Simulation summary

| compound | space group | theory | result | measured |
|---|---|---|---|---|
| orthorhombic CsAg3Cl4 | Cmmm | r2SCAN+rVV10 shifted to the HSE06 gap | static refractive index n(0) 1.86; electronic contribution to the dielectric constant 3.46; refractive index at 589 nm 1.91; long-wavelength Δn 0.208; birefringence value (Δn) at λ = 589 nm 0.245; lowest photon energy with direct absorption coefficient α_dir ≥ 1 μm⁻¹ 3.38 eV | - |
| rhombohedral Li2MgCdCl6 | R3 | r2SCAN shifted to the HSE06 gap | static refractive index n(0) 1.76; electronic contribution to the dielectric constant 3.10; refractive index at 589 nm 1.79; long-wavelength Δn 0.004; birefringence value (Δn) at λ = 589 nm 0.004; νd 43 | - |
| VO2(M1) | P21/c | r2SCAN+U shifted to the HSE06 gap | static refractive index n(0) 2.71; electronic contribution to the dielectric constant 7.32; refractive index at 589 nm 3.12; long-wavelength Δn 0.149; birefringence value (Δn) at λ = 589 nm 0.322; lowest photon energy with direct absorption coefficient α_dir ≥ 1 μm⁻¹ 2.17 eV | refractive index 2.76 (at 3400 nm), electronic permittivity 12 (295 K, infrared micro-transmission) |
| Yb4OCl6 | P63mc | r2SCAN shifted to the HSE06 gap | static refractive index n(0) 1.94; electronic contribution to the dielectric constant 3.76; refractive index at 589 nm 2.00; long-wavelength Δn 0.029; birefringence value (Δn) at λ = 589 nm 0.036; νd 18 | - |
| YSc5N6 | C2/m | r2SCAN shifted to the HSE06 gap | static refractive index n(0) 2.95; electronic contribution to the dielectric constant 8.67; refractive index at 589 nm 3.56; long-wavelength Δn 0.008; birefringence value (Δn) at λ = 589 nm 0.088; lowest photon energy with direct absorption coefficient α_dir ≥ 1 μm⁻¹ 1.85 eV | - |
| CsHg2UI6 | R-3 | r2SCAN+U shifted to the HSE06 gap | static refractive index n(0) 2.11; electronic contribution to the dielectric constant 4.45; refractive index at 589 nm 1.74; long-wavelength Δn 0.012; birefringence value (Δn) at λ = 589 nm 0.096; lowest photon energy with direct absorption coefficient α_dir ≥ 1 μm⁻¹ 1.70 eV | - |
| monoclinic ordered FeSe0.5S1.5 | Pm | r2SCAN shifted to the HSE06 gap | static refractive index n(0) 3.63; electronic contribution to the dielectric constant 13.2; refractive index at 589 nm 4.26; long-wavelength Δn 0.366; birefringence value (Δn) at λ = 589 nm 0.565; lowest photon energy with direct absorption coefficient α_dir ≥ 1 μm⁻¹ 2.39 eV | - |
| orthorhombic PtSnSe | Pca21 | r2SCAN shifted to the HSE06 gap | static refractive index n(0) 4.37; electronic contribution to the dielectric constant 19.1; refractive index at 589 nm 4.90; long-wavelength Δn 0.058; birefringence value (Δn) at λ = 589 nm 0.240; lowest photon energy with direct absorption coefficient α_dir ≥ 1 μm⁻¹ 1.25 eV | - |
| tetragonal Li2HgO2 | I4/mmm | r2SCAN shifted to the HSE06 gap | static refractive index n(0) 2.17; electronic contribution to the dielectric constant 4.73; refractive index at 589 nm 2.28; long-wavelength Δn 0.381; birefringence value (Δn) at λ = 589 nm 0.432; lowest photon energy with direct absorption coefficient α_dir ≥ 1 μm⁻¹ 3.35 eV | - |
| monoclinic Na2CaZrO4 | P2/m | r2SCAN shifted to the HSE06 gap | static refractive index n(0) 1.83; electronic contribution to the dielectric constant 3.34; refractive index at 589 nm 1.86; long-wavelength Δn 0.127; birefringence value (Δn) at λ = 589 nm 0.138; νd 38 | - |
| RbIrTeO6 | P312 | r2SCAN shifted to the HSE06 gap | static refractive index n(0) 2.14; electronic contribution to the dielectric constant 4.59; refractive index at 589 nm 1.56; long-wavelength Δn 0.384; birefringence value (Δn) at λ = 589 nm 0.471; lowest photon energy with direct absorption coefficient α_dir ≥ 1 μm⁻¹ 1.81 eV | - |
| monoclinic K2Nd2US6 | C2/m | r2SCAN+rVV10 shifted to the HSE06 gap | static refractive index n(0) 2.07; electronic contribution to the dielectric constant 4.28; refractive index at 589 nm 2.14; long-wavelength Δn 0.166; birefringence value (Δn) at λ = 589 nm 0.201; lowest photon energy with direct absorption coefficient α_dir ≥ 1 μm⁻¹ 3.17 eV | - |